Simulation summary

At the MACE-MPA-0 (machine-learned potential) level, Mg2SnS4 [#36] shows a K_0 of 47 GPa.
At the MGGAC level, Ca4As2BrI [#166] shows an electron band mass of 0.46 m₀.
According to SevenNet-0 (machine-learned potential), Li2YbGdF8 [I-4] has an E_form of -3.36 eV atom⁻¹.
According to PBEsol+U, Ca2NiPdO6 [#148] (0% unlike-species pairs, R-3 ordering) (remark: doubtful: it includes the strain energy of another functional's geometry) has an energy relative to the ordered R3 structure of 9.343 meV/atom.
According to PET-OMat-S (machine-learned potential), Li2MoF6 (lithium hexafluoromolybdate(IV)) [#149] (-1.5% biaxial strain in (0001), no Poisson relaxation) has a total energy per atom referenced to zero strain of 1.803 meV/atom and a mean in-plane stress σ_∥ (positive = tensile) of -1.688 GPa.
At the DFT (PBEsol) level, TiIrSi [#62] (+1% axial strain in the [001] direction) shows a computed band gap E_g of 0.00 eV.
At the DFT (r2SCAN) level, Ti4RuAu [#123] (+1.2% axial strain in the [001] direction) shows a N(E) within ~0.2 eV of E_F of 0.535 states/eV per atom and a stress along the uniaxial loading direction (positive for tension) of 1.500 GPa.
According to PET-OMat-S (machine-learned potential), TlErS2 [P63/mmc] has an E_form of -1.50 eV atom⁻¹.
At the MS-PBEl level, B2 VRu [#221] (at 16 gigapascals) shows a mean atomic volume of 12.6 A^3/atom. Experiment gives VRu (Pm-3m) at ambient pressure a volume of 13.50 Å³/atom (diffraction).
At the DFT (PBEsol) level, CeFe2Mg3 [#191] (with the lattice vectors of CeFe2Al3) (remark: doubtful) shows a magnetic moment of 0.00 μ_B/atom.
According to PBEsol+DMFT, VW3 [#71] has a long-time d-shell moment in the paramagnet (maximum over sites) of 0.079 μ_B, a largest instantaneous d-electron local moment of 1.785 μ_B and a ratio of the quasiparticle effective mass to the band mass of 1.071.
According to DFT (r2SCAN), MgCd4S3Te2 [#160] (-1.5% axial strain in the [0001] direction) has a total energy per atom referenced to zero strain of 1.326 meV/atom and a stress along the uniaxial loading direction (positive for tension) of -0.897 GPa.
According to SevenNet-l3i5 (machine-learned potential), HfNb3Pt8 [#71] (remark: without LO-TO splitting) has a highest phonon wavenumber at q = 0 (without LO–TO splitting) of 199 cm-1.
According to DFT (PBEsol), ZrTa5C3Ge3 [#156] has a N(E) within ~0.4 eV of E_F of 0.592 states/eV per atom.
According to rev-vdW-DF2, TlInCl6 [#5] (remark: doubtful) has a hole eff. mass (directional harmonic avg.) of 2.544 m₀.
At the DFT (PBEsol) level, CoRu5Sn6 [#12] (-2.4% equibiaxial strain in (001)) shows an a-axis length of 10.61 Å, a unit-cell edge length b of 8.424 Å, a unit-cell edge length c of 5.585 Å, a crystallographic density D_x of 9.503 g/cm^3, a mean nearest-neighbor separation of 2.616 Å and a shortest bond length from Ru to its first coordination sphere of 2.563 Å.
At the WC level, CuNbO3 [#14] (+2% equibiaxial strain in (001)) shows a computed band gap E_g of 0.84 eV. Experiment gives unstrained CuNbO3 (C2/m) a band gap of 2.0 eV (approximate value).
At the r²SCAN+rVV10 level, MoTiSe4 [#12] (with the lattice vectors of HfTiSe4) shows a mean nearest-neighbor separation of 2.586 Å and an avg. NN distance at the Mo site (6 neighbors) of 2.599 Å.
At the DFT (r2SCAN) level, SrCaTi2O6 [#121] (remark: doubtful) shows a hole eff. mass (directional harmonic avg.) of 1.765 m₀.
According to SCAN, MnP-type iridium monosilicide [#62] (+1% equibiaxial strain in (001)) has a N(E) within ~0.2 eV of E_F of 0.433 states/eV per atom.
According to DFT (PBEsol), CuAgHgSnTe4 [#82] (+0.75% equibiaxial strain in (001)) has a mean atomic volume of 31.5 A^3/atom.
At the RPA@r²SCAN level, PtPd2Al [#69] shows an E_form of -0.68 eV atom⁻¹.
At the MACE-MPA-0 (machine-learned potential) level, WPd9Au2 [I4/mmm] shows a G_H of 60.96 GPa, a VRH Young's modulus of 163.1 GPa, a C11 of 256.4 GPa, a C12 of 94.08 GPa, a C13 of 147.8 GPa and a C33 of 217.2 GPa.
According to DFT (r2SCAN), HfNbZn6 [#123] has a mean atomic volume of 15.4 A^3/atom.